Simulation summary

WSi (tungsten silicide) [No. 129], (102) slab; DFT-PBE; WF 4.54 eV
Cr³⁺-activated Rb2LiGaF6 under 1 GPa; our DFT code and PySCF (cRPA); ²E level 1.539 eV; ⁴T_2 absorption energy 1.729 eV; emission photon energy 1.539 eV
BaAl2Ge2 [I4/mmm], (001) surface; DFT-PBE; specific surface energy 0.43 J m-2
Ba2Ru2HgAs2 (barium ruthenium mercury arsenide) [No. 11]; r2SCAN+rVV10; average volume per atom 26.1 Å3/atom
tetragonal BiOCl [P4/nmm]; r2SCAN+D4; minimum splitting between the top two valence bands near the VBM 0.00 eV; mh* along the lightest direction 0.80 m_0; largest principal effective mass of holes 6.24 m_0; energy separation to the next band at the valence band maximum 0.31 eV
samarium aluminate [No. 74]; DFT-r2SCAN; average volume per atom 10.4 Å3/atom; vs measured: SmAlO3 (Pnma): volume = 10.46 Å³/atom (diffraction)
Cl3O2Pb2Tl [No. 12]; r2SCAN+rVV10 (remark: without LO-TO splitting); highest phonon wavenumber at q = 0 (without LO–TO splitting) 573 1/cm
indium oxybromide [No. 59]; r2SCAN+rVV10; average volume per atom 21.2 Å3/atom
intermetallic Ho3RuPt2 [No. 123]; DFT-r2SCAN; mass per unit volume 13.63 g/cm3; decomposition energy ΔEd (compound minus competing phases) 31 meV/atom; density of states at the Fermi energy 0.40 per eV per atom
B2KNbO6 [No. 148]; r2SCAN+rVV10; average volume per atom 12.2 Å3/atom
intermetallic Nb2Sn5 [No. 12]; r2SCAN+rVV10; total magnetic moment per atom 0.00 μB/atom
Nb4VSi3 [P-31m]; DFT-r2SCAN; mass per unit volume 6.81 g/cm3; decomposition energy ΔEd (compound minus competing phases) 59 meV/atom; crystal binding energy relative to isolated atoms 6.21 eV/atom; density of states at the Fermi energy 0.63 per eV per atom
Ca2Pt3O8 [R-3m]; DFT-r2SCAN; mass per unit volume 7.67 g/cm3; decomposition energy ΔEd (compound minus competing phases) -19 meV/atom; crystal binding energy relative to isolated atoms 4.92 eV/atom
Al2O3: α-Al2O3 with 2 N added and 1 O removed, in charge state −2, structure f4bc73; our DFT code (PBEsol); total energy change from the initial state -1.92 eV
ZnSe (dopant: Li, doping density: 10^19/cm³, growth: 1000 °C at anion share 1); our DFT code (r2SCAN) (remark: in holes, at the solubility limit); log10 of the doping limit per cubic centimeter 20.19
K5AlO4 [I222]; DFT-r2SCAN; formation enthalpy -1.85 eV/atom